First-principles data

r²SCAN+rVV10 predicts that Mg2V2O7 (space group P-1) (-0.5% uniaxial strain along [010]) has a V/N of 12 Å3/atom. Experimentally, unstrained Mg2V2O7 (P-1) has a volume of 12.13 Å³/atom (diffraction).